At the r2SCAN level, In2Al2N3P (Pmm2) (+2.25% biaxial strain in the (001) plane) shows an average DOS within approximately ±0.2 eV of the Fermi level of 0.050 states/eV per atom, an E_strained − E_unstrained of 6.509 meV/atom and an average in-plane stress (tensile positive) of 3.127 GPa.
At the HSE06 level, 1T-HfSe2 (No. 164) shows a calculated band gap Eg of 1.04 eV. Measurements on it find a band gap of 1.13 eV (1T octahedral layered).